Computed values

Task: estimate the DFT (PBEsol) result for WPtCd (space group P4/nmm) (-1.5% isotropic strain within the (001) plane).
Answer: volume 16 Å³ per atom

Task: estimate the MS1 result for ordered MgS0.25Te0.75 (space group P3m1).
Answer: volume 31 Å³ per atom

Task: estimate the r2SCAN+rVV10+SOC result for Mo2CSi (space group Imm2).
Answer: volume 12 Å³ per atom

Q: What does PET-OMAD-S (machine-learned potential) give for Mg2Pb3 (space group R-3m)?
A: The volume is 27 Å³ per atom.

Task: estimate the r2SCAN+rVV10 result for LaFBr2 (space group P63/mmc) (-1.5% uniaxial strain parallel to [11-20]).
Answer: volume 27 Å³ per atom

Q: What does HSE06+D3(BJ) give for Hf3S2Se3Te (space group P3m1)?
A: The volume is 24 Å³ per atom.

Q: What does DFT (PBEsol) give for stannite Cu2ZnGeS4 (space group I-42m)?
A: The volume is 18 Å³ per atom.

Task: estimate the r2SCAN meta-GGA result for Ba6HfO8 (space group Fm-3m) (at 1 gigapascals).
Answer: volume 21 Å³ per atom

Task: estimate the AM05 result for zinc-blende cadmium selenide (space group F-43m).
Answer: volume 29 Å³ per atom
When CdSe (P63mc) is measured, the volume is 28.05 Å³/atom (diffraction).

Task: estimate the DFT-LDA result for ordered In0.25Ga0.75As (space group R3m).
Answer: volume 24 Å³ per atom

Task: estimate the r2SCAN meta-GGA result for NiAs-type aluminum arsenide (+1% uniaxial strain parallel to [0001]).
Answer: volume 18 Å³ per atom
In experiments on unstrained AlAs (F-43m), the volume is 22.67 Å³/atom (diffraction).

Q: What does PET-OMAD-S (machine-learned potential) give for ordered Ga0.5Al0.5As (space group Pmm2)?
A: The volume is 23 Å³ per atom.

Q: What does HSE06 hybrid DFT give for ordered In0.8Ga0.2P0.4Sb0.6 (space group R3m) (+2.4% isotropic strain within the (0001) plane)?
A: The volume is 31 Å³ per atom.

Task: estimate the DFT (PBEsol) result for MgWS4 (space group P2/c) (-1.5% isotropic strain within the (100) plane).
Answer: volume 20 Å³ per atom

Q: What does r2SCAN meta-GGA give for InAlN2 (space group I-42d)?
A: The volume is 13 Å³ per atom.

Q: What does DFT (PBEsol) give for GaScInN3 (space group Imm2)?
A: The volume is 11 Å³ per atom.